Simulation summary

compound; symmetry; system; functional; remark; result; experiment
cubic Ag2O; Pn-3m; -; rSCAN; -; volume 18 Å^3/atom; volume = 17.50 Å³/atom (diffraction)
TaWMo3As5; P3m1; -; PET-OMAD-S (machine-learned potential); -; "GH 94.08 GPa; Hill-averaged Young's modulus 241.8 GPa; C11 250.5 GPa; C12 109.7 GPa; C13 167.8 GPa; C33 370.8 GPa"; -
hexagonal Pt5Th; #191; -; DFT-r2SCAN; -; calculated bandgap 0.0 eV; Pt5Th (phase not stated): band gap = 0 eV (a metal, no gap)
CaCH2O3Cl; C2/m; +1% biaxial strain in the (001) plane; DFT (LDA); doubtful; electron band mass 3.34 m0; -
hexagonal La4As2O3; #187; -; DFT-PBE; -; volume 23 Å^3/atom; -
orthorhombic SiO2; #46; +2.25% (100) biaxial strain, out-of-plane dimension fixed; DFT-PBEsol; -; electron band mass 0.61 m0; SiO2 (amorphous): electron mass = 0.5 m_e (film, tunnelling effective mass, thermally grown thin oxide, Fowler-Nordheim tunnelling)
tetragonal BiSnCa4; #99; -; WC; -; calculated bandgap 0.0 eV; -
rhombohedral Sn2CuAgNi4; #166; +1.6% biaxial strain parallel to (0001); DFT (LDA); -; N(E) within ~0.2 eV of EF 0.592 states/eV per atom; -
rhombohedral CuRh; #166; at p = 12 GPa; PET-OMAD-S (machine-learned potential); -; enthalpy with the Cmmm phase taken as zero -103.4 meV per atom; -
MnFePBr; -; sheet; DFT-PBEsol; -; "lattice parameter along the a axis 3.199 Å; lattice constant b 3.783 Å; ⟨dNN⟩ 2.288 Å; thickness between the outermost atoms 3.113 Å"; -
tetragonal SnHfSi2O8; #119; shear strain of +3% between the [100] and [001] directions; HSE06@PBE; -; calculated bandgap 4.4 eV; -
orthorhombic Cu2OBr2; #47; -; r2SCAN+D4; -; magnetization M 0.2 Bohr magnetons per atom; -